DFT results

formula & symmetry & system & method & remark & result & lab value \\
\hline
lead tin selenide (Pb$_{5}$SnSe$_{6}$) & P$\bar{3}$m1, no. 164 & biaxially strained by +1% in the (11$\bar{2}$0) plane & HSE06 & - & calculated lowest direct bandgap 0.600 eV; strain energy 1.671 meV/atom; average in-plane stress (σ$_{xx}$ + σ$_{yy}$)/2 (tensile > 0) 0.938 GPa & - \\
Ru$_{2}$SrGeAs & Cm, no. 8 & - & rSCAN & - & electronic density of states near the Fermi level (within about 0.4 eV) 0.452 states/eV per atom & - \\
ordered Mg$_{0.4}$Zn$_{0.6}$O & Imm2, no. 44 & biaxially strained by -4.5% in the (001) plane & r2SCAN & - & unit-cell parameter a 3.091 Å; b-axis lattice constant 15.43 Å; unit-cell parameter c 4.813 Å; calculated density 4.699 g/cm3; mean nearest-neighbour distance 1.949 Å; shortest bond length from Mg to its first coordination sphere 1.941 Å & - \\
sodium ytterbium oxide (NaYbO$_{2}$) & R$\bar{3}$m, no. 166 & - & PBEsol & 4f levels left out & calculated band gap 4.19 eV & band gap 4.5 eV (optical absorption) \\
Nb$_{4}$SSe$_{6}$Te & Cm, no. 8 & - & rev-vdW-DF2 & - & formation energy from the elements -0.85 eV atom⁻¹ & - \\
intermetallic Ti$_{2}$Ta$_{3}$V$_{3}$ & Immm, no. 71 & under 5 GPa pressure & r2SCAN & - & electronic density of states near the Fermi level (within about 0.2 eV) 1.425 states/eV per atom & - \\
intermetallic Ti$_{3}$Cu & Pm$\bar{3}$m, no. 221 & +1% equibiaxial strain in (110), other strain components zero & PBEsol & - & mean nearest-neighbour distance 2.770 Å; shortest bond length from Ti to its first coordination sphere 2.770 Å; longest Ti bond length in the first coordination shell 2.798 Å & - \\
CdAl4P4S & R3m & - & SCAN & doubtful: it includes the strain energy of another functional's geometry & formation energy from the elements -0.76 eV atom⁻¹ & - \\
TaNb3As2Sb2 & Cm & - & PET-MAD-S 1.6 (machine-learned potential) & without LO-TO splitting & maximum zone-center phonon frequency (no LO-TO splitting) 266 1/cm & - \\
Ag4CoAl5 & P4/mmm & - & r2SCAN & - & calculated density 6.774 g/cm3; mean nearest-neighbour distance 2.706 Å; unit-cell parameter a 2.914 Å; unit-cell parameter c 18.06 Å; average first-shell bond length around the Ag site 2.899 Å & - \\
ordered Zr$_{0.75}$Ti$_{0.25}$O$_{2}$ & I$\bar{4}$2m, no. 121 & biaxially strained by +0.8% in the (001) plane & HLE17 & - & electron effective mass 3.28 m_e & - \\
In$_{2}$B$_{2}$Al$_{3}$P$_{7}$ & R3m, no. 160 & - & LDA & - & calculated lowest direct bandgap 0.235 eV & - \\
indium aluminum oxide (InAlO$_{3}$) & R3c, no. 161 & in the BiAlO$_{3}$ lattice & MACE-MPA-0 (machine-learned potential) & - & stiffness matrix element C44 50.79 GPa; polycrystalline Poisson's ratio ν (Hill average) 0.253; v$_{L}$ (polycrystal) 5.913 km/s; transverse sound velocity v$_{t}$ of the polycrystalline aggregate 3.402 km/s; Debye temperature Θ$_{D}$ from the average sound velocity 496.7 K & - \\
intermetallic IrCo$_{2}$NiGa$_{4}$ & R$\bar{3}$m, no. 166 & - & GAM & - & calculated band gap 0.00 eV & - \\
tantalum tungsten nitride (TaWN) & P4/nmm, no. 129 & - & MACE-MPA-0 (machine-learned potential) & - & formation energy from the elements -0.70 eV atom⁻¹ & - \\
rock-salt GeSe & Fm-3m & - & MACE-MPA-0 (machine-learned potential) & - & atomic volume 22.7 Å3/atom & GeSe (Pnma): volume 22.57 Å³/atom (diffraction) \\
intermetallic Hf$_{3}$Ru$_{4}$Zn & R$\bar{3}$m, no. 166 & biaxially strained by +2% in the (0001) plane & r2SCAN+D3(BJ)-ATM & - & electronic density of states near the Fermi level (within about 0.2 eV) 0.435 states/eV per atom; strain energy 13.55 meV/atom; average in-plane stress (σ$_{xx}$ + σ$_{yy}$)/2 (tensile > 0) 6.777 GPa & - \\
Ga$_{2}$SeTe$_{2}$ & Imm2, no. 44 & - & PBEsol & - & formation energy from the elements -0.35 eV atom⁻¹ & - \\
intermetallic Pd$_{5}$Au$_{2}$Cu & I4/mmm, no. 139 & +2.25% axial strain in the [100] direction & PBEsol & - & atomic volume 14.9 Å3/atom & - \\
intermetallic ZrPt$_{2}$Mg & P4$_{2}$/mmc, no. 131 & - & PBEsol & - & bulk modulus B$_{0}$ 141 GPa & - \\
ordered Al$_{0.5}$Ga$_{0.5}$Te & P4/nmm, no. 129 & - & PET-OMat-S (machine-learned potential) & - & atomic volume 25.7 Å3/atom & - \\
sodium bismuth sulfide (NaBiS$_{2}$) & P4/mmm, no. 123 & - & PBEsol & - & calculated density 5.492 g/cm3; mean nearest-neighbour distance 2.749 Å & - \\
lithium orthoantimonate (Li$_{3}$SbO$_{4}$) & I4/mmm, no. 139 & - & HSE06 & - & atomic volume 9.2 Å3/atom & Li3SbO4 (P2/c): volume 9.49 Å³/atom (293 K, diffraction) \\
HgCu$_{2}$SiS$_{2}$Se$_{2}$ & Fmm2, no. 42 & - & PET-OMat-S+D3(BJ) (machine-learned potential) & without LO-TO splitting & maximum zone-center phonon frequency (no LO-TO splitting) 467 1/cm & - \\